Calculated properties

With MACE-MPA-0 (machine-learned potential), we obtain for ordered Ga$_{0.5}$Al$_{0.5}$P$_{0.25}$As$_{0.75}$ (Pmm2, No. 25) a volume of 22.8 Å³ per atom.

Calculations on Hf$_3$Si (Pm$\bar{3}$n, No. 223) with DFT (PBEsol) yield a density of states within about 0.4 eV of the Fermi level of 1.072 states/eV per atom.

Calculations on BaFeCoP2 (I-4m2) with PBEsol+DMFT yield a largest lasting moment of a d shell in the paramagnet of 0.176 μB, a largest instantaneous moment of a d shell of 1.717 μB and a mass enhancement of the quasiparticles of 1.242.

With MS-B86bl, we obtain for rocksalt indium monoselenide a density of states within about 0.4 eV of the Fermi level of 0.449 states/eV per atom.

Calculations on ZnFrAs (P$\bar{6}$m2, No. 187) with PET-MAD-S 1.6 (machine-learned potential) yield a shear modulus (Hill average) of 19.87 GPa, a Young's modulus (Hill average) of 50.18 GPa, an elastic constant C11 of 84.83 GPa, an elastic constant C12 of 27.00 GPa, an elastic constant C13 of 10.94 GPa and an elastic constant C33 of 59.28 GPa.

Calculations on SrMg2Ge2 (I4/mmm) with PET-OMat-S (machine-learned potential) yield a volume of 23.8 Å³ per atom.

With HSE06 hybrid DFT, we obtain for ordered Hf$_{0.5}$Ti$_{0.5}$GeO$_4$ (I$\bar{4}$, No. 82) (periodic 1/1 multilayer) an onset of strong absorption (10 per μm) of 4.399 eV, a reflectance at 589 nm of 13.68 %, a refractive index at 589 nm of 2.174, an extinction coefficient at 589 nm of 0.000, a refractive index at 193 nm of 2.589 and an extinction coefficient at 193 nm of 0.822.

With r2SCAN+rVV10, we obtain for PbSnTeSe (Cm) a volume of 30.9 Å³ per atom.

With HSE06 hybrid DFT, we obtain for SnSeS (Pc, No. 7) (periodic 2/2 multilayer) an electron effective mass of 0.34 electron masses.

Calculations on GaAu$_2$ (I4/mmm, No. 139) with DFT (PBEsol) yield an elastic Debye temperature of 98.18 K.

Calculations on CoBa$_2$Ge (R3m, No. 160) with optB88-vdW (remark: doubtful: it includes the strain energy of another functional's geometry) yield a formation energy of -0.26 eV per atom.

Calculations on CrCuTe$_2$ (R$\bar{3}$m, No. 166) with SCAN yield a density of states within about 0.4 eV of the Fermi level of 0.146 states/eV per atom, a spin polarisation near the Fermi level of 91.82 % and a largest spin moment on one atom of 3.276 μB.

With r2SCAN meta-GGA, we obtain for Ir$_4$WV (P2/m, No. 10) (periodic 1/1 multilayer) a formation energy of -0.33 eV per atom.

Calculations on Mg2Zn4S4TeSe (Cm) with MACE-MPA-0 (machine-learned potential) yield an elastic Debye temperature of 262.2 K.

With BEEF-vdW, we obtain for Ga$_3$BaGe (I4mm, No. 107) a density of states within about 0.4 eV of the Fermi level of 0.318 states/eV per atom.

Calculations on 2H-silicon carbide with DFT (PBEsol) yield a shear modulus (Hill average) of 184.6 GPa, a Young's modulus (Hill average) of 433.7 GPa, an elastic constant C11 of 503.5 GPa, an elastic constant C12 of 110.3 GPa, an elastic constant C13 of 56.36 GPa and an elastic constant C33 of 545.2 GPa. Measurements on SiC (phase not stated) find a shear modulus of 190 GPa (ceramic, approximate value) and a Young's modulus of 410 GPa (ceramic, sintered).

With r2SCAN+D3(BJ), we obtain for BaAlSnH (P3m1) an electron effective mass of 0.36 electron masses.

Calculations on ZnCo$_2$Mn$_2$Hf (Imm2, No. 44) (periodic 1/1 multilayer) with DFT (PBEsol) (remark: not the ground state) yield a Poisson's ratio (Hill average) of 0.314, a longitudinal speed of sound in a polycrystal of 5.410 km/s, a transverse speed of sound in a polycrystal of 2.816 km/s and an elastic Debye temperature of 404.7 K.

Calculations on Mo6AlPt (P-4m2) (2 + 2 superlattice) with PET-MAD-S 1.6 (machine-learned potential) yield a volume of 15.3 Å³ per atom.

Calculations on RuNiSrSiGe (P$\bar{4}$m2, No. 115) (periodic 2/2 multilayer) with DFT (PBEsol) yield a volume of 17.3 Å³ per atom.

With r2SCAN meta-GGA, we obtain for NbAsP (P2/c) (2 + 2 superlattice) a formation energy of -0.68 eV per atom.

With Stillinger-Weber (force field), we obtain for cubic cadmium selenide (F$\bar{4}$3m, No. 216) a bulk modulus of 54 GPa. Experimentally, CdSe (P63mc) has a bulk modulus of 53.4 GPa.

With r2SCAN meta-GGA, we obtain for Sc4CuAuZnAl (R3m) (1 + 1 superlattice) a formation energy of -0.51 eV per atom.

With DFT (PBEsol), we obtain for PtFr$_2$H$_2$ (I4/mmm, No. 139) a volume of 25.9 Å³ per atom.

Calculations on Zr3Ta3AlIr (R32) (2 + 2 superlattice) with BEEF-vdW yield a volume of 18.9 Å³ per atom.

With r2SCAN meta-GGA, we obtain for Mg$_2$SrAs$_2$ (I4/mmm, No. 139) an electron effective mass of 0.27 electron masses.

Calculations on AuSn (P6/mmm, No. 191) (periodic 4/4 multilayer) with DFT (PBEsol) yield a density of states within about 0.4 eV of the Fermi level of 0.385 states/eV per atom.

Calculations on bismuth antimonate (I4$_1$/a, No. 88) with DFT (PBEsol) yield a volume of 13.5 Å³ per atom. In experiments on BiSbO4 (C2/c), the volume is 12.86 Å³/atom (293 K, diffraction).

Calculations on MgCaSrH$_6$ (P3m1, No. 156) (periodic 1/1 multilayer) with DFT (PBEsol) yield a transverse speed of sound in a polycrystal of 3.929 km/s and an elastic Debye temperature of 580.9 K.

With WC, we obtain for BiU$_2$SbTe$_2$ (P$\bar{4}$m2, No. 115) (periodic 1/1 multilayer) a magnetic moment of 0.87 μB per atom.

Calculations on titanium monoselenide (P$\bar{6}$m2, No. 187) with GFN1-xTB (tight binding) yield a density of states within about 0.4 eV of the Fermi level of 3.571 states/eV per atom.

With DFT (PBEsol), we obtain for Ru$_3$P$_2$ (P$\bar{3}$m1, No. 164) a volume of 13.5 Å³ per atom.